## rock salt tantalum monocarbide, pressurized to 10 GPa
PBEsol results
mean density of states in a window of roughly ±0.2 eV centred on EF: 0.305 states/eV per atom
average band velocity magnitude at EF: 9.814 10⁵ m/s
direction-averaged Drude plasma frequency: 8.443 eV
directionally averaged resistivity–mean free path product: 6.845 10⁻¹⁶ Ω m²
measured: TaC (Fm-3m) at ambient pressure: plasma energy 7.9 eV (fit to optical phase data)